Simulation summary

* As<sub>2</sub>Te<sub>3</sub> in C2/m, freestanding sheet, thickness of 3 layers: PBE0@PBE conduction band minimum below the vacuum level 3.89 eV
* NaLiSiH<sub>6</sub> in F-43m, (110)-oriented surface, d<sub>slab</sub> = 5.0 Å: DFT-r2SCAN conduction band minimum below the vacuum level 2.39 eV
* AsI<sub>3</sub> in P-31m, freestanding sheet, thickness of 2 layers: PBE+D3(BJ) conduction band minimum below the vacuum level 4.01 eV
* As<sub>2</sub>Se<sub>3</sub> in C2/m, freestanding sheet, thickness of 2 layers: r2SCAN+D4 conduction band minimum below the vacuum level 4.40 eV
* α-quartz SiO2 in P3221, (0001) surface, 9.1 Å film: DFT (LDA) conduction band minimum below the vacuum level 4.48 eV [measured: SiO2 (phase not stated): electron affinity = 0.9 eV]
* NaAlSSe in R3m, (11-20)-oriented surface, d<sub>slab</sub> = 9.0 Å: DFT (LDA) conduction band minimum below the vacuum level 3.21 eV
* hexagonal ZnSe, (10-10)-oriented surface, d<sub>slab</sub> = 13.8 Å: DFT-PBE conduction band minimum below the vacuum level 3.93 eV [measured: ZnSe (F-43m): electron affinity = 4.06 eV]
* monoclinic NaOH in P21/m, (010) surface, 5.1 Å film: SCAN conduction band minimum below the vacuum level 1.42 eV
* B<sub>2</sub>NP in R3m, (11-20)-oriented surface, d<sub>slab</sub> = 8.7 Å: DFT-PBE conduction band minimum below the vacuum level 4.60 eV
* wurtzite ZnO, (10-10)-oriented surface, d<sub>slab</sub> = 5.7 Å: DFT-PBE conduction band minimum below the vacuum level 4.55 eV [measured: electron affinity = 4.6 eV ((10-10) face)]
* ordered Ge<sub>0.5</sub>Si<sub>0.5</sub>O<sub>2</sub> in I4<sub>1</sub>md, (110)-oriented surface, d<sub>slab</sub> = 6.5 Å: PBEsol+D3(BJ) conduction band minimum below the vacuum level 5.46 eV
* Sb4S3Te3 in C2/m, (010) surface, 6.1 Å film: DFT-PBE conduction band minimum below the vacuum level 4.57 eV
* corundum-type In<sub>2</sub>O<sub>3</sub> in R-3c, (0001)-oriented surface, d<sub>slab</sub> = 9.7 Å: PW91 conduction band minimum below the vacuum level 5.11 eV [measured: In2O3 (Ia-3): electron affinity = 4.3 eV]
* β-GaS in P63/mmc, sheet, 1 layer: r2SCAN+D4 conduction band minimum below the vacuum level 3.69 eV
* Pb5S4Se in Immm, (100) surface, 4.3 Å film: AM05 conduction band minimum below the vacuum level 3.02 eV
* Pb2SeTe in P4mm, (110) surface, 12.7 Å film: DFT (LDA) conduction band minimum below the vacuum level 4.09 eV